As measured, NbC (Fm-3m) has a volume of 11.16 Å³/atom (diffraction). According to rMS-RPBEl, B1 NbC has a cell volume per atom of 11.2 Å³/atom.
At the SCAN+rVV10 level, orthorhombic FeSrO₂ (#63) shows a magnetic moment per atom of 1.00 μ_B/atom.